Simulation summary

Compound, Symmetry, Case, Functional, Remark, Result, experiment
trigonal TiMo4Cr3N8, P3m1, -1.5% isotropic strain within the (0001) plane, GGA-PBEsol, -, V/N 9 Å³/atom, -
MoN, P63/mmc, -, AM05, -, V/N 10 Å³/atom, MoN (P63mc): volume = 10.01 Å³/atom (diffraction)
LaY, P-6m2, at 8 GPa, LDA, without LO-TO splitting, highest Γ-point phonon frequency 140 1/cm, -
InGaO3, R-3, -0.5% biaxial strain in the (0001) plane, HSE06@PBE, -, calculated bandgap 3.3 eV, "unstrained InGaO3 (β-Ga2O3 type, C2/m): band gap = 3.3 eV (approximate)"
chalcopyrite ZnGeP2, I-42d, +1% uniaxial strain along [001], optB88-vdW, -, average electron effective mass 0.08 m_0, -
GeSi2N4, P21/m, -, revPBE+D3(BJ), -, calculated minimum vertical band gap 3.921 eV, -
tetragonal CsTiICl2, P4/mmm, "ε_[100] = -2.25%, uniaxial", PET-OMat-S (machine-learned potential), -, V/N 31 Å³/atom, -
monoclinic YIn2Al2N5, Cm, "+2% [010] uniaxial strain, lateral dimensions fixed", RPBE, -, average electron effective mass 0.22 m_0, -
tetragonal SrCu2As2, I4/mmm, same cell size and shape as SrPd2As2, revPBE, -, electronic DOS in a window of about ±0.2 eV centered on the Fermi energy 0.270 states/eV per atom, -
Cd2ZnCl6, -, "sheet, +2.4% biaxial strain in its plane", WC, -, lowest q = 0 optical phonon frequency ν_opt (minus sign if imaginary) 45.72 1/cm, -
InSc3N4, P-6m2, +1.5% shear strain between [11-20] and [0001], r²SCAN+D3(BJ), -, average electron effective mass 0.29 m_0, -
Mo4Se7Te, Cm, -, LAK, doubtful: it includes the strain energy of another functional's geometry, formation energy from the elements -0.5 eV/atom, -
trigonal Co2OTe, P3m1, "ε_[11-20] = +1.2%, uniaxial", GGA-PBEsol, -, unit-cell parameter a 3.409 Å; lattice parameter c 5.785 Å; ρ_calc 7.385 g cm⁻³; average nearest-neighbour interatomic distance 2.007 Å; smallest first-neighbour distance of oxygen 1.824 Å; maximum distance from O to its first-shell neighbors 1.980 Å, -
cubic NbNiSi, F-43m, pressure: 6 GPa, LDA, -, V/N 14 Å³/atom, -
Cd2AsBr, -, "2D sheet, uniaxial ΔL/L0 = +2.4% along the in-plane direction orthogonal to a shortest lattice vector", GGA-PBE, -, average nearest-neighbour interatomic distance 2.660 Å; vertical distance between the top and bottom atoms 3.908 Å; maximum distance from Br to its first-shell neighbors 2.959 Å, -
cubic spinel CuRh2O4, -, +1% isotropic strain within the (001) plane, GGA-PBE, -, magnetization M 0.1 μB/atom, -